Na3LiSr2Se4 (space group Cm) by HSE06 hybrid DFT -> volume per atom 26.9 A^3/atom
digallium pentatelluride (Ga2Te5) (space group I4/m, tetragonal) by r2SCAN meta-GGA -> volume per atom 32.7 A^3/atom
Cd5SSe2Te2 (space group R3m, rhombohedral) by r2SCAN meta-GGA -> volume per atom 30.6 A^3/atom
KScCdF6 (space group P312) by r2SCAN+SOC -> volume per atom 17.3 A^3/atom
TiMoN (space group P4/nmm, tetragonal) by optB86b-vdW -> volume per atom 11.8 A^3/atom
V8Cr3W (space group C2/m, monoclinic) by DFT (PBEsol) -> volume per atom 12.7 A^3/atom
HfZr2S2Se4 (space group P3m1, trigonal), at a pressure of 3 GPa by rVV10 -> volume per atom 23.3 A^3/atom
HfNbCN (space group R3m, rhombohedral) by MACE-MPA-0 (machine-learned potential) -> volume per atom 11.5 A^3/atom
LiSrCuF6 (space group P312, trigonal), +2.25% uniaxial deformation along [1-100] by SevenNet-0 (machine-learned potential) -> volume per atom 13.8 A^3/atom
Rb4CdP2 (space group R-3m, rhombohedral) by HSE06 hybrid DFT -> volume per atom 41.0 A^3/atom
KCuSe (space group P-6m2, hexagonal) by vdW-DF -> volume per atom 26.8 A^3/atom; vs measured: KCuSe (P63/mmc): volume 24.06 Å³/atom (diffraction)
Ti6Ga2BC (space group Fm-3m, cubic) by DFT (PBEsol) -> volume per atom 14.4 A^3/atom
Al3B2As5 (space group Imm2) by HSE06 hybrid DFT -> volume per atom 18.9 A^3/atom
La2Ag2O5 (space group C2/m, monoclinic), at a pressure of 8 GPa by r2SCAN meta-GGA -> volume per atom 14.1 A^3/atom
orthorhombic zirconium(IV) molybdate, +2% uniaxial deformation along [010] by PET-OMAD-S (machine-learned potential) -> volume per atom 18.2 A^3/atom; vs measured: unstrained ZrMo2O8 (Pmn21): volume 17.87 Å³/atom (diffraction)
stannite Cu2HgGeS4, -0.75% uniaxial deformation along [110] by r2SCAN meta-GGA -> volume per atom 19.8 A^3/atom; vs measured: unstrained Cu2HgGeS4 (I-42m): volume 19.84 Å³/atom (diffraction)